First-principles data

Task: estimate the r2SCAN+rVV10 result for Bi2CuO4 (bismuth copper oxide) [C2/c].
Answer: ΔHf -1.2 eV atom⁻¹

Q: What does DFT-PBE give for RbCeTe2 [R-3m]?
A: The average volume per atom is 41 Å³ per atom.
Measurements on RbCeTe2 (R-3m) find a volume of 39.57 Å³/atom (diffraction).

Q: What does DFT-r2SCAN give for SrPbWO5 [C2/m]?
A: The average volume per atom is 17 Å³ per atom.

Task: estimate the r2SCAN+U result for LiCoPO4 [Cmcm].
Answer: mean Li extraction potential from full to zero Li content 4.32 V

Task: estimate the DFT-HSE06 result for Hg3 I2 Te2 [C2].
Answer: calculated smallest valence-to-conduction band separation at the same k-point 2.43 eV
In the lab, Hg3 I2 Te2 (monoclinic, C2/c) shows a band gap of 2.1 eV.

Q: What does r2SCAN+rVV10 give for the Th-Bi compound Th3Bi4 [I-43d]?
A: The mass per unit volume is 11.45 g/cc, the energy relative to competing phases is -98 meV atom⁻¹ and the atomisation energy per atom is 4.99 eV atom⁻¹.

Task: estimate the DFT-r2SCAN result for the Pa-Au compound Pa3Au [Cccm].
Answer: maximum local magnetic moment 0.23 μB, saturation magnetization 0.00 T and unsigned degree of spin polarisation at EF 0.0 %

Q: What does DFT-PBE give for BaSrO2 [P63/mmc]?
A: The average volume per atom is 19 Å³ per atom.